compound; space group; case; method; remark; mean atomic volume [Å^3/atom]; experiment
K; Im-3m; -; PBEsol; doubtful; 71; volume = 75.62 Å³/atom (diffraction)
AlB2-type TaB₂; No. 191; -; r2SCAN; -; 9; volume = 8.98 Å³/atom (diffraction)
rock-salt LaP; No. 225; external pressure of 4 GPa; r2SCAN; -; 27; LaP (Fm-3m) at ambient pressure: volume = 27.18 Å³/atom (diffraction)
fcc La; No. 225; -; PBEsol; -; 34; volume = 37.03 Å³/atom (diffraction)
C15 Ni₂La; -; -; PBE; -; 17; volume = 15.86 Å³/atom (diffraction)
LiInSi; F-43m; -; PET-OMAD-S (machine-learned potential); -; 20; -
Hg₂Pd; No. 123; -; PBEsol; -; 22; -
antifluorite Mg₂Si; -; +3% strain applied along the [001] axis; LAK; -; 21; unstrained Mg2Si (Fm-3m): volume = 21.22 Å³/atom (diffraction)
defect chalcopyrite Ga₂HgSe₄; No. 82; -; PET-OMAD-S (machine-learned potential); -; 25; -
rock-salt LiH; -; -; PBE; -; 8; volume = 8.45 Å³/atom (diffraction)
CdAs2; I4122; at 0.5 GPa; PBEsol; -; 24; -
YSi₂; No. 191; -; PBE; -; 19; volume = 17.53 Å³/atom (diffraction)